DFT results

r2SCAN gives the (11-20) surface of CsSbF6 (space group R-3) (7.6 Å film) a computed band-gap energy of 6.38 eV.
r2SCAN+rVV10 predicts that the α-Sr2VO4(001) surface (space group I4/mmm, No. 139) (18.9 Å thick film) has a computed band-gap energy of 0.00 eV. When Sr2VO4 (I4/mmm) is measured, the band gap is 0.2 eV (film, optical conductivity).
HSE06@PBE predicts that Li2BiNbO6 (lithium bismuth niobium oxide) (space group R3, No. 146) has a computed band-gap energy of 2.98 eV.
HSE06@PBE gives AsPNb2O8 (space group Pc, No. 7) a computed band-gap energy of 3.83 eV.
r2SCAN predicts that K2PtC2 (potassium platinum carbide) (space group P-3m1, No. 164) has a computed band-gap energy of 1.06 eV.
HSE06 gives chalcopyrite CuGaSe2 a computed band-gap energy of 1.12 eV. In experiments on CuGaSe2 (I-42d), the band gap is 1.7 eV (experimental value quoted from Samanta).
LDA predicts that CdZn5S6 (cadmium zinc sulfide) (space group P3m1, No. 156) has a computed band-gap energy of 1.60 eV.
HSE06 predicts that TiGe2O6 (space group C2) has a computed band-gap energy of 6.02 eV.
MS2 gives Al4As3Sb (space group Pm, No. 6) a computed band-gap energy of 1.23 eV.
RPBE predicts that the MnP-type NiSi(001) surface (space group Pnma, No. 62) (8.5 Å thick film) has a computed band-gap energy of 0.00 eV. As measured, bulk NiSi (Pnma) has a band gap of 0 eV (metallic, no gap).
MS2 predicts that the CsRbSiBrI5(010) surface (space group Imm2, No. 44) (15.9 Å thick film) has a computed band-gap energy of 0.77 eV.
LDA predicts that the (010) surface plane of CdHgZnS3 (cadmium mercury zinc sulfide) (space group Imm2, No. 44) (7.9 Å thick film) has a computed band-gap energy of 1.24 eV.
PBE gives the (010) surface plane of IrPd2NiGe2 (iridium palladium nickel germanide) (space group P2_1/m, No. 11) (7.5 Å thick film) a computed band-gap energy of 0.00 eV.
HSE06 predicts that the (11-20) surface of Al2PAs (space group P3m1) (5.9 Å film) has a computed band-gap energy of 1.78 eV.
PBE0@PBE gives KNaTe (potassium sodium telluride) (space group Pnma, No. 62) a computed band-gap energy of 3.35 eV.
PW91 predicts that L1₀-ordered AgAu has a computed band-gap energy of 0.00 eV.